At the GGA-PBEsol level, CsF6LiTi (P312) shows a mean atomic volume of 17.2 Å^3/atom. Measurements on CsF6LiTi (Pbcn) find a volume of 15.73 Å³/atom (295 K, diffraction). At the r²SCAN level, NbV2Zn3 (C2/m) shows a mean atomic volume of 14.2 Å^3/atom. According to vdW-DF2, Ga6InP7 (Imm2) has a mean atomic volume of 23.1 Å^3/atom. At the HSE12s+SOC level, Ta6O (C2/m) (+1.2% biaxial strain in the (001) plane) shows a mean atomic volume of 16.4 Å^3/atom. At the HSE level, β-cristobalite O2Si (I-42d) (biaxial ε∥ = +4.5%, (110) plane) shows a mean atomic volume of 16.7 Å^3/atom. Experiment gives unstrained O2Si (P3121) a volume of 12.56 Å³/atom (diffraction). At the r2SCAN+SOC level, BiLiRb2 (Cmcm) shows a mean atomic volume of 41.6 Å^3/atom. At the WC level, Au4Rh3Ru (C222) shows a mean atomic volume of 15.4 Å^3/atom. According to PET-OMat-S+D3(BJ) (machine-learned potential), Ca5Se4Te (I4/m) has a mean atomic volume of 26.6 Å^3/atom. According to PET-MAD-S 1.6 (machine-learned potential), MoSi (P213) has a mean atomic volume of 14.2 Å^3/atom. According to AM05, Sc3Zn (I4/mmm) has a mean atomic volume of 20.5 Å^3/atom. At the r2SCAN+D3(BJ)-ATM level, CuSiSr (P63/mmc) shows a mean atomic volume of 22.3 Å^3/atom. At the BEEF-vdW level, FeIr3 (P4/mmm) shows a mean atomic volume of 14.1 Å^3/atom. According to vdW-DF3-opt2, CNNb2Ti6 (Fm-3m) has a mean atomic volume of 14.6 Å^3/atom. According to Hartree-Fock, NbO6SnTa (Cm) (biaxial ε∥ = -1%, (001) plane) (remark: doubtful: it relaxed to a cell whose proportions differ from the given one's by over 8%) has a mean atomic volume of 16.6 Å^3/atom. According to MACE-MPA-0+D3(BJ) (machine-learned potential), bismuthinite (Bi2S3) (Pnma) (biaxial ε∥ = +1.5%, (100) plane) has a mean atomic volume of 24.7 Å^3/atom. In the lab, unstrained Bi2S3 (Pnma) shows a volume of 25.11 Å³/atom (diffraction). According to r2SCAN+D3(BJ), CdO4Y2 (Cmcm) has a mean atomic volume of 13.8 Å^3/atom. According to r2SCAN+D3(BJ)-ATM, Rb3Sc3Te4Se2 (C2/m) has a mean atomic volume of 31.5 Å^3/atom. According to SOGGA11, Al3GaTa4Zr4 (Amm2) has a mean atomic volume of 19.9 Å^3/atom. At the GGA-PBEsol level, CaY2InC (P4/mmm) shows a mean atomic volume of 23.6 Å^3/atom. According to r²SCAN, GaKSe2 (C2/c) (biaxial ε∥ = +2.4%, (001) plane) has a mean atomic volume of 31.5 Å^3/atom. At the vdW-DF-cx level, AuCa2Si (Fm-3m) shows a mean atomic volume of 22.6 Å^3/atom. According to PET-OMAD-S (machine-learned potential), Tl4Pt2S2TeSe (Cm) has a mean atomic volume of 25.4 Å^3/atom. At the PET-MAD-S 1.6 (machine-learned potential) level, RbHS (P21/m) (-1.5% biaxial strain in the (010) plane) shows a mean atomic volume of 25.7 Å^3/atom. According to OFR2, BiIn2S (R-3m) (remark: doubtful: it relaxed to a cell whose proportions differ from the given one's by over 8%) has a mean atomic volume of 25.8 Å^3/atom.